Simulation summary

Ta6Fe7 in R-3m by DFT-r2SCAN => average volume per atom 14.3 Å^3/atom
LuMnF6 in C2/c by r²SCAN+U (remark: the magnetic order is undecided) => maximum local moment m_max 3.30 μB, saturation magnetic polarisation Js 0.29 T, energy by which FM order is favored over the best competing order 0.0 meV per magnetic atom
Cs2TlAsBr6 in Fm-3m by DFT-HSE06 => calculated Eg (direct) 1.52 eV
Sr2FeO4 in P4/nmm by r²SCAN+U+rVV10 (remark: the magnetic order is undecided) => maximum local moment m_max 3.70 μB, saturation magnetic polarisation Js 0.00 T, magnitude of the spin polarisation P at the Fermi energy 0.0 %, energy by which FM order is favored over the best competing order -1.7 meV per magnetic atom [measured: Sr2FeO4 (I4/mmm): ordered moment = 3.5 μB (for Fe, the largest in a cycloid that falls to 1.9 μB, at 1.8 K, by neutron diffraction, on a powder)]
Mg2Mn2P2O in I4/mmm by r²SCAN+rVV10 => magnetic moment per atom 0.00 Bohr magnetons per atom
Cs2LiCo(CN)6 in Fm-3m, spin-restricted by r²SCAN+rVV10 => formation enthalpy -0.27 eV atom⁻¹
Cs3PtF in R-3c by r²SCAN+rVV10 => average volume per atom 34.2 Å^3/atom
BP2 in Cmc2_1 by DFT-HSE06 => calculated electronic band gap 0.82 eV
Heusler Pd2MnSb in Fm-3m by DFT-r2SCAN => maximum local moment m_max 4.26 μB, saturation magnetic polarisation Js 0.78 T, magnitude of the spin polarisation P at the Fermi energy 8 %, energy by which FM order is favored over the best competing order 26 meV per magnetic atom [measured: ordered moment = 4.4 μB (for Mn, magnetic and neutron diffraction study), saturation moment per atom = 1.1 μB (powder)]
WOCl3 in P4_2/mnm by DFT-r2SCAN => magnetic moment per atom 0.00 Bohr magnetons per atom
Co6AsP2 in Amm2 by DFT-r2SCAN => magnetic moment per atom 0.00 Bohr magnetons per atom
Ni3O3F in R-3m by r²SCAN+U => mass density 5.52 g/cm3, D(EF) 0.28 per eV per atom
TiMnPt in Pnma by DFT-r2SCAN => formation enthalpy -0.66 eV atom⁻¹
KMn4Sb2As in P4/mmm by DFT-r2SCAN => maximum local moment m_max 4.08 μB, saturation magnetic polarisation Js 0.00 T, energy by which FM order is favored over the best competing order -316 meV per magnetic atom
Sr3Ga2P4 in Pnnm by DFT-r2SCAN => mass density 3.86 g/cm3, E_compound − E_competing phases 25 meV per atom, atomisation energy per atom 3.76 eV atom⁻¹ [measured: Sr3Ga2P4 (monoclinic, C2/c): density = 3.931 g/cm³ (single crystal, 200 K, X-ray density)]
AlMoO3 in R-3 by DFT-HSE06 => formation enthalpy -2.41 eV atom⁻¹
K2Sn(OH)6 in R32 by r²SCAN+rVV10 => mass density 3.14 g/cm3, E_compound − E_competing phases 43 meV per atom, atomisation energy per atom 3.88 eV atom⁻¹ [measured: K2Sn(OH)6 (R-3): density = 3.2 g/cm³ (trigonal)]
AgI in F-43m by HSEsol => calculated electronic band gap 2.35 eV [measured: band gap = 2.8 eV (zincblende)]
Sr2CoTcO6 in P-1 by r²SCAN+U => calculated Eg (direct) 0.35 eV
BaB2O4 in P2_12_12_1 by DD-r²SCANH with spin-orbit coupling => calculated electronic band gap 8.88 eV [measured: BaB2O4 (R3c): band gap = 6.2 eV (direct)]
Gd5CuBi3 in P6_3/mcm by r²SCAN+rVV10 => formation enthalpy -0.84 eV atom⁻¹
PHF2 in P-1 by r²SCAN+D4 => mass density 2.12 g/cm3, E_compound − E_competing phases 200 meV per atom
MgZr2N2Cl4 in P-3m1 by r²SCAN+rVV10 => magnetic moment per atom 0.00 Bohr magnetons per atom
GdHfB8 in Cmmm by DFT-r2SCAN => formation enthalpy -0.48 eV atom⁻¹
La2CoOs3B4 in C2 by DFT-r2SCAN => formation enthalpy -0.49 eV atom⁻¹
KTaSe3 in P6_3mc by DFT-PBE => mass density 5.17 g/cm3, E_compound − E_competing phases -23 meV per atom, atomisation energy per atom 4.31 eV atom⁻¹, D(EF) 0.14 per eV per atom
Cd3BeS4 in I-42m by DFT-PBEsol => full-QHA αV/3 at 300 K (PBEsol) 5.7 10⁻⁶/K, PBEsol thermal expansion mode cancellation ratio −α_neg/α_pos at 300 K 25 %
MoO3 in R3c by DFT-r2SCAN => mass density 4.44 g/cm3, E_compound − E_competing phases 14 meV per atom, atomisation energy per atom 5.59 eV atom⁻¹ [measured: MoO3 (Pnma): density = 4.696 g/cm³ (299 K); MoO3 (rhombic, Pnma): cohesive energy = 5.5367 eV per atom (0 K)]
Li4EuNbN4 in P2/m by DFT-r2SCAN => formation enthalpy -0.91 eV atom⁻¹
Cs2Ba2PtPo2 in R-3m by DFT-r2SCAN => average volume per atom 46.3 Å^3/atom
TlV2F6 in C2/m by r²SCAN+U => average volume per atom 16.1 Å^3/atom
Mn2Rh3Ge in Immm by r²SCAN+rVV10 => mass density 9.96 g/cm3, E_compound − E_competing phases -20 meV per atom, atomisation energy per atom 5.33 eV atom⁻¹, D(EF) 0.21 per eV per atom